Computed values

DFT-r2SCAN gives La$_3$Cu$_4$Al$_4$ (I-42m, No. 121) a unit cell dimension a of 7.697 Å and a lattice constant c of 7.694 Å.
DFT-r2SCAN predicts that Si on the C site ($\mathrm{Si_{C}}$) in BaCF (C2/m, No. 12) (1 of 8 replaced) has a unit cell dimension a of 7.718 Å, a b-axis lattice constant of 4.447 Å, a lattice constant c of 7.894 Å, a ⟨d$_{NN}$⟩ at the dopant site of 1.665 Å and a volumetric strain based on volume per atom of 4.860 %.
DFT-r2SCAN gives Ir on the Ag site ($\mathrm{Ir_{Ag}}$) in tetragonal silver indium diselenide (1 of 8 replaced) a unit cell dimension a of 6.120 Å, a lattice constant c of 11.89 Å, an average bond length at the dopant site (4 nearest neighbors) of 2.430 Å and a volumetric strain based on volume per atom of -0.867 %.
HSE06+D3 gives monoclinic CdPbI4 (C2/m, #12) a unit cell dimension a of 16.12 Å, a b-axis lattice constant of 4.422 Å, a lattice constant c of 7.795 Å, a crystallographic density D$_x$ of 5.603 g/cm3, a nearest-neighbor distance averaged over all atoms of 3.052 Å and a lattice parameter β (conventional cell) of 118.1 deg.
DFT-PBEsol predicts that Sr on the Ce site ($\mathrm{Sr_{Ce}}$) in Mg$_2$CeSi$_2$ (P4/mmm, No. 123) (dopant: Sr, 16.7%) has a unit cell dimension a of 4.201 Å, a lattice constant c of 5.788 Å, an average bond length at the dopant site (16 nearest neighbors) of 3.406 Å and a volumetric strain based on volume per atom of 1.694 %.
DFT-r2SCAN predicts that Pb on the Ge site ($\mathrm{Pb_{Ge}}$) (site 2 of 2) in Sr$_2$AuGe$_3$ (Fmmm, No. 69) (1 of 12 replaced) has a unit cell dimension a of 8.749 Å, a b-axis lattice constant of 9.320 Å, a lattice constant c of 15.14 Å, an average bond length at the dopant site (3 nearest neighbors) of 2.693 Å and a volumetric strain based on volume per atom of 2.730 %.
DFT-r2SCAN predicts that In$_5$Ga$_2$P$_2$As$_5$ (Cm, No. 8) has a unit cell dimension a of 7.254 Å, a b-axis lattice constant of 4.188 Å and a lattice constant c of 24.14 Å.
DFT-HSE06 gives Ti$_2$Pt$_2$GeSi (R3m, No. 160) a unit cell dimension a of 4.163 Å and a lattice constant c of 40.82 Å.
Experimentally, PtSi (Pnma) has a = 5.595, b = 3.603, c = 5.932 Å (diffraction, on the paper's own axes). DFT-PBEsol predicts that orthorhombic platinum silicide has a unit cell dimension a of 5.585 Å, a b-axis lattice constant of 3.608 Å and a lattice constant c of 5.913 Å.
DFT-r2SCAN gives Rh$_{10}$GeAs$_4$ (C2/m, No. 12) a unit cell dimension a of 6.969 Å, a b-axis lattice constant of 4.022 Å and a lattice constant c of 16.61 Å.
r2SCAN+D3(BJ) gives Rh on the Pt site ($\mathrm{Rh_{Pt}}$) in TiPtS$_4$ (P-3m1, No. 164) (1 of 6 replaced) a unit cell dimension a of 3.483 Å, a lattice constant c of 21.37 Å, an average bond length at the dopant site (6 nearest neighbors) of 2.353 Å and a volumetric strain based on volume per atom of -2.279 %.
DFT-r2SCAN gives Cu substituting for Zn in TiAu3Zn2 (P4/mmm) (1 in 8) a unit cell dimension a of 3.075 Å, a lattice constant c of 10.14 Å, an average bond length at the dopant site (14 nearest neighbors) of 2.903 Å and a volumetric strain based on volume per atom of -0.654 %.
DFT-r2SCAN gives Co substituting for Ge in Y2GeO5 (C2/c) (1 in 4) a unit cell dimension a of 14.90 Å, a b-axis lattice constant of 6.814 Å, a lattice constant c of 10.43 Å, an average bond length at the dopant site (4 nearest neighbors) of 1.783 Å and a volumetric strain based on volume per atom of -0.678 %.
DFT-r2SCAN predicts that Sb on the Se site ($\mathrm{Sb_{Se}}$) (next to 3 Cd and 1 Hg) in Cd$_4$Hg$_3$S$_5$Se$_2$ (Cm, No. 8) (1 of 6 replaced) has a unit cell dimension a of 7.317 Å, a b-axis lattice constant of 4.224 Å, a lattice constant c of 24.45 Å, an average bond length at the dopant site (4 nearest neighbors) of 2.726 Å and a volumetric strain based on volume per atom of 0.903 %.
DFT-r2SCAN predicts that GeSi5 (Pmm2) has a unit cell dimension a of 3.874 Å, a b-axis lattice constant of 11.63 Å and a lattice constant c of 5.470 Å.
DFT-r2SCAN gives Ta on the W site ($\mathrm{Ta_{W}}$) in WMo$_3$ (P2/m, No. 10) (1 of 8 replaced) a unit cell dimension a of 2.739 Å, a b-axis lattice constant of 4.464 Å, a lattice constant c of 5.235 Å, an average bond length at the dopant site (8 nearest neighbors) of 2.755 Å and a volumetric strain based on volume per atom of 0.349 %.
DFT-r2SCAN gives SrCu$_7$O$_{12}$ (Im-3, No. 204) a unit cell dimension a of 7.257 Å.
When Ba6Ni5O15 (R32) is measured, a = 9.889, c = 12.867 Å. DFT-r2SCAN predicts that Ba$_6$Ni$_5$O$_{15}$ (R32, No. 155) has a unit cell dimension a of 9.931 Å and a lattice constant c of 12.74 Å.
DFT-r2SCAN gives Zr substituting for Hf in Hf2TaPt9 (P4/mmm) (1 in 4) a unit cell dimension a of 3.993 Å, a lattice constant c of 12.02 Å, an average bond length at the dopant site (12 nearest neighbors) of 2.841 Å and a volumetric strain based on volume per atom of 0.189 %.
DFT-r2SCAN gives Nb$_3$Sb$_2$Te$_5$ (I-43m, No. 217) a unit cell dimension a of 9.895 Å.
DFT-r2SCAN gives Sb on the Sn site ($\mathrm{Sb_{Sn}}$) in Zn$_2$SnSe$_4$ (I-42m, No. 121) (1 of 5 replaced) a unit cell dimension a of 5.676 Å, a lattice constant c of 11.26 Å, an average bond length at the dopant site (4 nearest neighbors) of 2.653 Å and a volumetric strain based on volume per atom of 0.328 %.
r2SCAN+D3(BJ) predicts that P on the Se site ($\mathrm{P_{Se}}$) (site 6 of 7) in Hf$_3$Zr$_2$Se$_7$Te$_3$ (P3m1, No. 156) (1 of 21 replaced) has a unit cell dimension a of 3.812 Å, a lattice constant c of 32.00 Å, an average bond length at the dopant site (3 nearest neighbors) of 2.505 Å and a volumetric strain based on volume per atom of -0.498 %.
DFT-r2SCAN predicts that Ni on the Zn site ($\mathrm{Ni_{Zn}}$) (site 4 of 7) in MgZn$_7$O$_8$ (R3m, No. 160) (1 of 21 replaced) has a unit cell dimension a of 3.227 Å, a lattice constant c of 62.88 Å, an average bond length at the dopant site (4 nearest neighbors) of 1.970 Å and a volumetric strain based on volume per atom of -0.069 %.
DFT-r2SCAN gives Br on the Te site ($\mathrm{Br_{Te}}$) in Ti$_5$Te$_4$ (I4/m, No. 87) (1 of 12 replaced) a unit cell dimension a of 10.16 Å, a lattice constant c of 3.737 Å, an average bond length at the dopant site (6 nearest neighbors) of 2.741 Å and a volumetric strain based on volume per atom of -1.187 %.